DFT results

With DFT (r2SCAN), we obtain for M'-YTaO4 in P2/c (+4.5% shear strain between [010] and [100]) a theoretical min. direct gap of 4.923 eV. In the lab, unstrained YTaO4 (C2/c) shows an optical gap of 5.0 eV (single crystal, absorption edge from Tauc plots of polarized transmittance).

Calculations on B₃As₂Sb in I-4m2 (+1% biaxial strain in the (001) plane) with evGW0@r2SCAN yield a theoretical min. direct gap of 1.527 eV.

Calculations on Ba₃Se₂Te in P-3m1 (on the lattice of Pb3Se2Te) with DFT (PBEsol) yield a theoretical min. direct gap of 1.149 eV.

Calculations on ZnGa2SiO6 in P-3m1 with PBEsol+U+D3(BJ) yield a theoretical min. direct gap of 1.045 eV.

With hybrid DFT (HSE06), we obtain for disodium diselenide in C2/m (on the lattice of NaS) a theoretical min. direct gap of 1.790 eV.

Calculations on SnCdPbS₃ in P3m1 (-1.5% biaxial strain in the (0001) plane) with hybrid DFT (HSE06) yield a theoretical min. direct gap of 0.972 eV, a total energy per atom referenced to zero strain of 3.391 meV/atom and an average in-plane stress (tensile positive) of -1.539 GPa.

With r2SCAN+rVV10, we obtain for W₂SeS₂Te in Cm (+1% uniaxial strain along [001]) a theoretical min. direct gap of 0.675 eV.

With hybrid DFT (HSE06), we obtain for carborundum in Imm2 (+2.25% biaxial strain in the (010) plane) a theoretical min. direct gap of 2.536 eV. When unstrained SiC (cubic, F-43m) is measured, the smallest direct gap is 6.0 eV (300 K).

With TASK, we obtain for diyttrium trisulfide in R-3 a theoretical min. direct gap of 3.813 eV. Experiment gives Y2S3 (monoclinic, P21/m) a band gap of 2.58 eV.

With HSEsol+SOC, we obtain for Cs₂GeP₂ in Ibam (-2.4% biaxial strain in the (100) plane) a theoretical min. direct gap of 2.342 eV, a total energy per atom referenced to zero strain of 7.292 meV/atom and an average in-plane stress (tensile positive) of -1.499 GPa.

Calculations on Cd₅MgS₂Te₄ in P3m1 (at 3 GPa) with evGW0@PBEsol yield a theoretical min. direct gap of 0.972 eV.

Calculations on CdPb₆Se₇ in I4/mmm (+1% biaxial strain in the (110) plane, other dimensions held) with ωB97X (remark: doubtful: the k-mesh, or the interpolation on it, may be too coarse) yield a theoretical min. direct gap of 7.767 eV.

With hybrid DFT (HSE06), we obtain for BaHN in I4mm a theoretical min. direct gap of 2.735 eV and a hole effective mass m_h* harmonically averaged over directions of 0.760 m_e.

Calculations on InTlSeCl₆ in I-4 (-2.4% uniaxial strain along [001], other dimensions held) with DD-RSH-CAM yield a theoretical min. direct gap of 3.665 eV.

Calculations on Zn₃Cd₄S₅Te₂ in R3m (+1% biaxial strain in the (0001) plane) with HISS yield a theoretical min. direct gap of 0.908 eV, a total energy per atom referenced to zero strain of 1.551 meV/atom and an average in-plane stress (tensile positive) of 0.992 GPa.

With HLE17, we obtain for N₂S₃O in Cc a theoretical min. direct gap of 2.310 eV.